Simulation summary

Task: estimate the DFT (PBE) result for Al5P4As (R3m) (on the lattice of Ga5P4As).
Answer: computed bandgap energy 1.32 eV

Q: What does DFT (LDA) give for TiSnSe4 (P2/m)?
A: The formation enthalpy is -0.68 eV per atom.

Task: estimate the DFT (PBEsol) result for cubic SrMnO3.
Answer: B0 190 GPa
Measurements on SrMnO3 (6-layer polytype, P63/mmc) find a bulk modulus of 143.7 GPa (powder, synchrotron XRD in diamond anvil cell).

Task: estimate the PET-OMat-S (machine-learned potential) result for ordered Zn0.5Cd0.5Te (P-4m2).
Answer: mean atomic volume 32.8 Å³/atom

Q: What does DFT (r2SCAN) give for TiNbSi4 (F222) (-0.8% uniaxial strain along [100])?
A: The DOS within ~0.2 eV of EF is 0.245 states/eV per atom.

Task: estimate the WC result for LiC6 (P6/mmm).
Answer: mean atomic volume 8.7 Å³/atom

Q: What does HSE06@PBE give for δ-GaSe (P63mc)?
A: The computed minimum direct band gap is 1.690 eV.
In experiments on GaSe (P63mc), the band gap is 3.5 eV (film, 1 layer, 77 K, scanning tunnelling spectroscopy).

Q: What does DFT (r2SCAN) give for ordered In0.75Al0.25P (Pm)?
A: The computed minimum direct band gap is 1.623 eV.
Experimentally, In0.75Al0.25P (alloy, P63mc) has a band gap of 2.05 eV (nanostructure, 300 K, cathodoluminescence).

Q: What does LAK give for LaCo3B4O12 (R32) (+3% biaxial strain in the (0001) plane, other dimensions held)?
A: The computed bandgap energy is 1.78 eV.

Task: estimate the CHGNet 0.3.0 (machine-learned potential) result for PtSTe (F-43m).
Answer: B0 32 GPa

Q: What does DFT (PBE) give for Ge2SiN4 (I-42d) (+3% uniaxial strain along [100])?
A: The mean atomic volume is 11.0 Å³/atom.

Q: What does PBE+D3(BJ) give for VSnS4 (P2/m) (-1.5% biaxial strain in the (100) plane) (remark: not the ground state)?
A: The magnetic moment per atom is 0.00 Bohr magnetons per atom.

Task: estimate the DFT (PBEsol) result for TiCu (P-6m2) (-2.4% biaxial strain in the (0001) plane).
Answer: DOS within ~0.2 eV of EF 0.940 states/eV per atom, Fermi-surface average of vF 3.276 10⁵ m/s and average of the two in-plane principal stresses (tension taken as positive) -6.163 GPa

Q: What does DFT (PBE) give for KScHf2O6 (P4/mmm)?
A: The mass per unit volume is 6.624 g/cm3, the average nearest-neighbor distance is 2.184 Å, the lattice constant a is 4.056 Å, the c-axis lattice parameter is 8.182 Å and the average Hf-site bond length (6 nearest neighbors) is 2.052 Å.

Q: What does DFT (PBE) give for Ga4P3As (Cm)?
A: The hole effective mass mh* harmonically averaged over directions is 0.178 mₑ.

Task: estimate the DFT (PBE) result for CoNi3Si4 (Pm) (+1.5% biaxial strain in the (010) plane).
Answer: mean atomic volume 12.1 Å³/atom

Q: What does DFT (LDA) give for Hf2TiSe4Te2 (P3m1) (remark: doubtful)?
A: The DOS within ~0.2 eV of EF is 0.226 states/eV per atom.

Q: What does GW (G0W0@PBE) give for ordered Ga0.5Al0.5N (R3m) (+1.5% uniaxial strain along [11-20])?
A: The computed minimum direct band gap is 3.972 eV.

Q: What does DFT (PBE) give for CdZnO2 (R3m) (+1% biaxial strain in the (11-20) plane)?
A: The mean atomic volume is 14.7 Å³/atom.

Task: estimate the rSCAN result for CuInSe2 (P-4m2) (+1% biaxial strain in the (001) plane).
Answer: computed bandgap energy 0.00 eV
As measured, unstrained CuInSe2 (phase not stated) has a band gap of 1.04 eV (bulk material).

Task: estimate the DFT (PBEsol) result for MnFeNi6 (P4/mmm) (+1.2% biaxial strain in the (110) plane).
Answer: DOS within ~0.2 eV of EF 0.755 states/eV per atom, spin polarization near EF -35.75 %, largest on-site spin moment 3.243 Bohr magnetons, strain energy per atom 4.040 meV per atom and average of the two in-plane principal stresses (tension taken as positive) 4.991 GPa

Task: estimate the DFT (PBE) result for Cu2InScO4 (P-3m1) (remark: without LO-TO splitting).
Answer: maximum zone-center phonon frequency (no LO-TO splitting) 699 cm-1

Task: estimate the PET-OMAD-S+D3(BJ) (machine-learned potential) result for Hf2Si3C5 (P3m1) (+1% biaxial strain in the (11-20) plane).
Answer: strain energy per atom 3.150 meV per atom and average of the two in-plane principal stresses (tension taken as positive) 4.023 GPa

Task: estimate the DFT (PBEsol) result for Sc2AlN3 (Immm) (+3% biaxial strain in the (001) plane, other dimensions held).
Answer: hole effective mass mh* harmonically averaged over directions 0.426 mₑ, strain energy per atom 29.40 meV per atom and average of the two in-plane principal stresses (tension taken as positive) 14.54 GPa

Q: What does MACE-MPA-0 (machine-learned potential) give for Ba3HfZr2O9 (P4/mmm)?
A: The elastic modulus C44 is 80.47 GPa, the ν_VRH is 0.256, the longitudinal wave velocity of the polycrystalline aggregate is 6.384 km s⁻¹, the S-wave velocity of the polycrystalline material is 3.656 km s⁻¹ and the θD^el is 487.8 K.

Task: estimate the DFT (PBEsol) result for Ag3Cu2NiSn2 (Pmm2) (-1.5% biaxial strain in the (010) plane, other dimensions held).
Answer: average nearest-neighbor distance 2.680 Å, shortest Ni–X distance (X in the first shell) 2.621 Å and longest Ni bond length in the first coordination shell 2.879 Å

Task: estimate the DFT (PBE) result for MgCuF3 (P2/m).
Answer: formation enthalpy -2.43 eV per atom

Q: What does rigid-ion Morse (force field) give for BaCaTiO4 (I4mm) (+1.6% biaxial strain in the (100) plane)?
A: The mean atomic volume is 14.2 Å³/atom.

Q: What does DFT (r2SCAN) give for Cd2AuAg (Fm-3m)?
A: The mean atomic volume is 18.7 Å³/atom.
In the lab, it shows a volume of 18.35 Å³/atom (diffraction).

Q: What does PET-OMAD-S (machine-learned potential) give for LiTi2N3 (Cmcm)?
A: The formation enthalpy is -1.50 eV per atom.

Q: What does DFT (PBE) give for Li2GaAlO4 (C2/m) (+1% biaxial strain in the (001) plane) (remark: doubtful)?
A: The hole effective mass mh* harmonically averaged over directions is 1.221 mₑ.

Q: What does DFT (PBE) give for Ba2PbSnO6 (P4/mmm)?
A: The mass per unit volume is 7.396 g/cm3, the average nearest-neighbor distance is 2.285 Å, the lattice constant a is 4.274 Å, the c-axis lattice parameter is 8.562 Å and the average Ba-site bond length (12 nearest neighbors) is 3.024 Å.